First-principles data

formula & space group & theory & result & experiment \\
\hline
columbite CaNb$_2$O$_6$ & - & HSE06 hybrid DFT & a-axis lattice constant 14.985 Å; lattice parameter b 5.830 Å; c-axis length 5.199 Å & a = 14.986, b = 5.748, c = 5.225 Å (powder, X-ray diffraction, on the paper's own axes) \\
CaC2-type LuC$_2$ & I4/mmm & DFT (PBE) & a-axis lattice constant 3.578 Å; c-axis length 6.051 Å & a = 3.563, c = 5.964 Å (CaC2 type, 297 K, neutron diffraction) \\